{"formula": "gallium monoselenide (GaSe)", "sg": "No. 225", "xc": "HSE06 hybrid DFT", "formation energy [eV per atom]": -0.39, "experiment": "GaSe (phase not stated): formation enthalpy -35 kcal/mol (298 K, combustion calorimetry)"}
{"formula": "FrKBr2", "sg": "R-3m", "xc": "DFT (PBEsol)", "relative permittivity εr (electronic contribution, averaged over directions)": 2.736, "directionally averaged long-wavelength refractive index": 1.654, "Δn (ne − no)": 0.013}
{"formula": "herzenbergite (stannous sulfide)", "case": "+3% (100) biaxial strain, out-of-plane dimension fixed", "xc": "DFT (PBEsol)", "remark": "doubtful: it relaxed to a cell whose proportions differ from the given one's by over 8%", "theoretical minimum vertical band gap [eV]": 0.900, "experiment": "unstrained SnS (Pnma): smallest direct gap 1.23 eV (20 K, photoreflectance)"}
{"formula": "Lu₂MgGeO₆", "sg": "No. 146", "case": "(0001) biaxial strain, ε = -1.2%", "xc": "PBEsol+D3(BJ)", "theoretical minimum vertical band gap [eV]": 4.395}
{"formula": "ScGe", "sg": "Pnma", "xc": "SevenNet-l3i5 (machine-learned potential)", "atomic volume [Å³ per atom]": 19.3}
{"formula": "PtZr₃Se₈", "sg": "No. 164", "xc": "rVV10", "lowest q = 0 optical phonon frequency ν_opt (minus sign if imaginary) [1/cm]": 17.89}
{"formula": "Sn₃CaBaO₈", "sg": "No. 8", "xc": "r2SCAN meta-GGA", "remark": "without LO-TO splitting", "top zone-centre optical mode [1/cm]": 634}
{"formula": "rock-salt magnesium telluride", "case": "(111) biaxial strain, ε = +1.5%", "xc": "DFT (PBEsol)", "atomic volume [Å³ per atom]": 26.3, "experiment": "unstrained MgTe (P63mc): volume 33.00 Å³/atom (diffraction)"}
{"formula": "Sc3HfZr2Ni6", "sg": "C2/m", "case": "-1% biaxial strain in the (001) plane", "xc": "DFT (PBEsol)", "remark": "without LO-TO splitting", "top zone-centre optical mode [1/cm]": 252}
{"formula": "La2BiO2", "sg": "I4/mmm", "case": "+2.25% shear strain between [001] and [100]", "xc": "HSE06 hybrid DFT", "theoretical E_gap [eV]": 0.00}
{"formula": "GeClBr", "sg": "No. 12", "xc": "DFT-LDA", "remark": "without LO-TO splitting", "top zone-centre optical mode [1/cm]": 237}
{"formula": "PdPtNi₂V₂", "sg": "No. 25", "xc": "AM05", "atomic volume [Å³ per atom]": 12.5}
{"formula": "Zn₅Ti", "sg": "No. 10", "xc": "HISS", "N(E) within ~0.4 eV of EF [states/eV per atom]": 0.367}
{"formula": "Zr₃S₄Te₂", "sg": "No. 156", "xc": "sX-LDA", "theoretical E_gap [eV]": 0.00}
{"formula": "VMo₂HfC₄", "sg": "No. 123", "xc": "PET-MAD-S 1.6 (machine-learned potential)", "bulk modulus [GPa]": 284}
{"formula": "L12 titanium trialuminide", "sg": "No. 221", "case": "under uniaxial strain of +1% in the [110] direction, other dimensions fixed", "xc": "DFT (PBEsol)", "remark": "without LO-TO splitting", "top zone-centre optical mode [1/cm]": 349}
{"formula": "GaSc₃O", "sg": "No. 194", "xc": "HSE06 hybrid DFT", "theoretical E_gap [eV]": 0.00}
{"formula": "Ga₂SeTe₂", "sg": "No. 44", "xc": "r2SCAN meta-GGA", "lowest q = 0 optical phonon frequency ν_opt (minus sign if imaginary) [1/cm]": 50.87, "relative permittivity εr (electronic contribution, averaged over directions)": 8.185, "directionally averaged long-wavelength refractive index": 2.861}
{"formula": "InScSe₂", "sg": "No. 166", "xc": "r2SCAN meta-GGA", "atomic volume [Å³ per atom]": 25.5}
{"formula": "CsTe", "sg": "No. 55", "xc": "DFT (PBEsol)", "theoretical E_gap [eV]": 1.00}
{"formula": "Ru₃CaB₂", "sg": "No. 191", "xc": "r2SCAN meta-GGA", "theoretical E_gap [eV]": 0.00}
{"formula": "RuLuKH₆", "sg": "No. 216", "xc": "r2SCAN+D3(BJ)-ATM", "remark": "without LO-TO splitting", "top zone-centre optical mode [1/cm]": 1844}
{"formula": "KNaTiF6", "sg": "P312", "case": "+2% biaxial strain in the (10-10) plane", "xc": "r2SCAN+D3(BJ)", "relative permittivity εr (electronic contribution, averaged over directions)": 1.945, "directionally averaged long-wavelength refractive index": 1.395}
{"formula": "WZr₂N", "sg": "No. 194", "xc": "MS-PBEl", "atomic volume [Å³ per atom]": 15.9}
{"formula": "InZn₃ScO₆", "sg": "No. 160", "case": "2 GPa", "xc": "DFT (PBEsol)", "lowest q = 0 optical phonon frequency ν_opt (minus sign if imaginary) [1/cm]": 53.82, "relative permittivity εr (electronic contribution, averaged over directions)": 4.701, "directionally averaged long-wavelength refractive index": 2.168}
{"formula": "BeHgCdTe3", "sg": "Imm2", "case": "on the lattice of BeHgZnTe3", "xc": "HSE06 hybrid DFT", "theoretical minimum vertical band gap [eV]": 1.627}
{"formula": "Sr2Ag", "sg": "I4/mcm", "xc": "DFT (PBEsol)", "N(E) within ~0.2 eV of EF [states/eV per atom]": 0.848, "direction-averaged ωp [eV]": 3.387, "ħω_p,ab [eV]": 3.425, "intraband plasma energy for polarisation parallel to the c axis [eV]": 3.308, "orientationally averaged ρλ figure of merit [10⁻¹⁶ Ω m²]": 19.93, "in-plane ρ0 × λ (⊥ c) [10⁻¹⁶ Ω m²]": 19.95}
{"formula": "SnTi₂Ca₂SiO₁₀", "sg": "No. 5", "xc": "DFT (PBEsol)", "atomic volume [Å³ per atom]": 12.3}
{"formula": "VSnHf₂Se₈", "sg": "No. 156", "xc": "DFT-LDA", "net spin moment [Bohr magnetons per atom]": 0.09}
{"formula": "Mg₈SeTe₇", "sg": "No. 156", "xc": "r2SCAN+rVV10", "hole effective mass mh* harmonically averaged over directions [m0]": 0.666}
{"formula": "LiHfIrPb", "sg": "F-43m", "xc": "DFT (PBEsol)", "average electron effective mass [m0]": 0.25}
{"formula": "NbZrGe₂O₈", "sg": "No. 71", "case": "5 GPa", "xc": "r2SCAN meta-GGA", "remark": "without LO-TO splitting", "top zone-centre optical mode [1/cm]": 824}